Computed values

Ti2V3S4Se6 (space group P3m1) was studied in LDA, where its N(E) within ~0.4 eV of E_F equals 0.627 states/eV per atom, its spin polarisation of the electronic states near the Fermi level equals 18.12 % and its largest local magnetic moment (spin contribution) equals 0.809 μ_B. Experiment gives CuGaCl4 (P-42c) a volume of 24.90 Å³/atom (288 K, diffraction). Within LDA, copper gallium chloride (CuGaCl4) (space group I-4) (remark: doubtful: it relaxed to a cell whose proportions differ from the given one's by over 8%) is found to have a volume per atom of 21.9 Å^3/atom. AgAuCdGeTe4 (space group I-4) was studied in SevenNet-l3i5 (machine-learned potential), where its elastic stiffness constant C44 equals 14.43 GPa, its highest Γ-point phonon frequency of the simulation cell equals 194.6 cm^-1, its mixing energy relative to Ag2CdGeTe4 and Au2CdGeTe4 in the I-4 structure equals 0.130 meV atom⁻¹, its Voigt-Reuss-Hill Poisson ratio ν_VRH equals 0.374, its speed of sound (longitudinal, polycrystalline) equals 2.870 km s⁻¹ and its v_t (polycrystal) equals 1.286 km s⁻¹. strontium gallium oxide (SrGa4O7) (space group C2/c) (+0.75% axial strain in the [010] direction) was studied in r2SCAN (remark: without LO-TO splitting), where its highest-frequency Γ mode without LO–TO splitting equals 825 cm^-1. CaTlO6Br (space group P312) was studied in PBEsol, where its effective mass of electrons equals 0.44 mₑ. YNi3Al2 intermetallic (space group Cmmm) was studied in r2SCAN, where its calculated VBM–CBM gap equals 0.00 eV. MgNaAgSnS4 (space group I-4) was studied in r2SCAN, where its softest optical mode frequency at q = 0 (negative if unstable) equals 50.28 cm^-1, its mean electronic dielectric constant ε_∞ equals 4.771 and its long-wavelength refractive index n_∞ averaged over polarisation directions equals 2.184. Ca3Se2Te (space group P-3m1) was studied in HSE06, where its calculated VBM–CBM gap equals 2.36 eV. Within HSE06, Fe3CoNi2Zn2N2 (space group Fmmm) is found to have a net magnetic moment μ of 0.96 μ_B/atom. Ti3Fe intermetallic (space group Immm) was studied in optB88-vdW, where its N(E) within ~0.2 eV of E_F equals 1.114 states/eV per atom and its mean Fermi speed equals 2.380 10⁵ m/s. Within r2SCAN, Cd3Se2Te (space group C222) is found to have a volume per atom of 30.9 Å^3/atom. In2Al3As4Sb (space group R3m) was studied in PET-OMAD-S (machine-learned potential), where its elastic stiffness constant C44 equals 24.37 GPa, its Voigt-Reuss-Hill Poisson ratio ν_VRH equals 0.291, its empirically estimated Vickers hardness equals 4.210 GPa, its speed of sound (longitudinal, polycrystalline) equals 4.511 km s⁻¹, its v_t (polycrystal) equals 2.450 km s⁻¹ and its Debye temperature (elastic) equals 274.1 K.